Simulation summary

WMoO6 [#6] | rev-vdW-DF2 | volume: 12.7 Å³/atom
UIr3 [#221] | PET-MAD-S 1.6 (machine-learned potential) | volume: 16.4 Å³/atom [expt.: volume = 16.28 Å³/atom (diffraction)]